Crystal  Symmetry  System  Method  Mean atomic volume [Å^3/atom]  measured
Al  No. 139  -  PBEsol  16.2  Al (Fm-3m): volume = 16.41 Å³/atom (diffraction)
Ti2CN  P4/mmm  1 + 1 superlattice  r²SCAN  9.8  -
delafossite CuAlO2  No. 166  -  PET-OMat-S (machine-learned potential)  10.2  volume = 10.04 Å³/atom (diffraction)
Nb2CS MAX phase  P63/mmc  -  PBEsol  13.4  -
zinc blende BP  -  5 GPa  PBE  11.6  BP (F-43m) at ambient pressure: volume = 11.68 Å³/atom (diffraction)
fluorite-type AuAl2  -  -  AM05  18.1  volume = 18.00 Å³/atom (diffraction)
KH  Fm-3m  -  LDA  20.5  volume = 23.15 Å³/atom (diffraction)
rock-salt LaS  Fm-3m  -  r²SCAN  25.5  volume = 25.08 Å³/atom (diffraction)
BeO  No. 136  -  LDA  7.0  volume = 6.97 Å³/atom (diffraction)
NaBiTe2  R-3m  -  PBEsol  32.1  -
diamond cubic Sn  -  -  r²SCAN  35.4  volume = 34.19 Å³/atom (diffraction)
hcp Os  -  3 GPa  r²SCAN  13.9  Os (P63/mmc) at ambient pressure: volume = 13.99 Å³/atom (diffraction)